Calculated properties

Calculations on tetragonal VO₂ (vanadium dioxide) in P4₂/mnm (using the SnO₂ cell parameters) with PET-OMat-S (machine-learned potential) (remark: without LO-TO splitting) yield a highest-frequency Γ mode without LO–TO splitting of 472 cm^-1. Experimentally, unstrained VO2 (low-temperature phase, P21/c) has a highest zone-centre phonon of 710 cm⁻¹ (infrared-active, E perpendicular to a_m, infrared spectroscopy). With PBE+D3(BJ), we obtain for antifluorite Mg2Ge in Fm-3m (remark: without LO-TO splitting) a highest-frequency Γ mode without LO–TO splitting of 262 cm^-1. Calculations on monoclinic gallium aluminum nitride (Ga₅AlN₆) in Cm with GFN1-xTB (tight binding) (remark: without LO-TO splitting) yield a highest-frequency Γ mode without LO–TO splitting of 511 cm^-1. With PBE, we obtain for cubic GaAs (gallium arsenide) in F-43m (using the GaP cell parameters) (remark: without LO-TO splitting) a highest-frequency Γ mode without LO–TO splitting of 295 cm^-1. As measured, unstrained GaAs (F-43m) has a highest zone-centre phonon of 267.5 cm⁻¹ (zone-centre TO phonon). With PBE, we obtain for B6P in R-3m (+1% uniaxial strain along [0001], other dimensions held) (remark: without LO-TO splitting) a highest-frequency Γ mode without LO–TO splitting of 1025 cm^-1. Calculations on hexagonal C₃Si₂Ti in P6₃mc with PET-MAD-S 1.6 (machine-learned potential) (remark: without LO-TO splitting) yield a highest-frequency Γ mode without LO–TO splitting of 865 cm^-1. Calculations on rhombohedral sodium lanthanum telluride (NaLaTe₂) in R-3m with MACE-MPA-0+D3(BJ) (machine-learned potential) (remark: without LO-TO splitting) yield a highest-frequency Γ mode without LO–TO splitting of 163 cm^-1. Calculations on tetragonal chromium molybdenum oxide (CrMoO₆) in P4/mmm with CHGNet 0.3.0 (machine-learned potential) (remark: without LO-TO splitting) yield a highest-frequency Γ mode without LO–TO splitting of 707 cm^-1.